MS-PBEl predicts that Sr3HfSnO7 [I4mm] has an electron effective mass m* of 0.45 m0. PBEsol predicts that tetragonal Hf₂MnIr₂NiAl₂ [P4̄m2] has a cell volume per atom of 14.5 Å^3/atom. HSE06 predicts that orthorhombic barium chromate [Pnma] has a median of the optical transition energies of 7.877 eV. r2SCAN-L gives tetragonal MgAg₅Al₄ [P4/mmm] a calculated band gap of 0.00 eV. HSE06 gives orthorhombic magnesium orthotitanate [Imma] (cell parameters taken from Mg₂SiO₄) a mean nearest-neighbour (NN) spacing of 1.851 Å and an avg. NN distance at the Ti site (4 neighbors) of 1.789 Å. AM05 predicts that rhombohedral NaLaIn₂Cl₆ [R3] (remark: doubtful) has a directional harmonic mean hole mass ⟨1/m_h*⟩⁻¹ of 4.891 m0. rev-vdW-DF2 predicts that tetragonal CaAl₂Sb [P4/mmm] (cell parameters taken from CaIn₂Sb) (remark: doubtful) has an avg. Fermi velocity v_F of 6.757 10⁵ m/s. LDA predicts that tetragonal Mg₄TaAg₅ [P4/mmm] has a D(E) averaged from about 0.2 eV below to about 0.2 eV above E_F of 0.399 states/eV per atom. SevenNet-l3i5 (machine-learned potential) predicts that tetragonal lithium tantalate [P4/mbm] has a cell volume per atom of 11.7 Å^3/atom. When LiTaO3 (R3c) is measured, the volume is 10.56 Å³/atom (diffraction). MACE-MPA-0 (machine-learned potential) gives K6O2ClBr [Cmmm] a lowest optical phonon frequency at Γ (imaginary shown as negative) of 13.97 cm⁻¹. r2SCAN predicts that hexagonal Hg₃S₂Te [P6₃mc] has a stiffness matrix element C44 of 10.48 GPa, a ν_VRH of 0.381, a v_L (polycrystal) of 2.983 km s⁻¹, a transverse sound velocity v_t of the polycrystalline aggregate of 1.309 km s⁻¹ and a Debye temperature (elastic) of 142.9 K. r2SCAN predicts that Zr2CrMnCo2 [Cmcm] (+1.5% biaxial strain in the (100) plane) (remark: doubtful: it relaxed to a cell whose proportions differ from the given one's by over 8%) has a D(E) averaged from about 0.4 eV below to about 0.4 eV above E_F of 0.733 states/eV per atom, an electron spin polarization in an energy window around E_F of -4.67 %, a maximum local spin moment of 3.163 μB, a strain energy of 5.028 meV per atom and an average in-plane stress (tensile positive) of 3.553 GPa.